Calculated properties

With r2SCAN+rVV10, we obtain for SnNa₂Se₃ (space group No. 9) an average volume per atom of 27 Å³ per atom.

Calculations on Ba3Er4O9 (space group R3) with r2SCAN yield an average volume per atom of 17 Å³ per atom. Measurements on it find a volume of 16.76 Å³/atom (diffraction).

With r2SCAN, we obtain for Ba2Mg4PtZn3 (space group P4mm) an average volume per atom of 25 Å³ per atom.

Calculations on HgAgCl₃ (space group No. 161) with r2SCAN+rVV10 yield an average volume per atom of 24 Å³ per atom.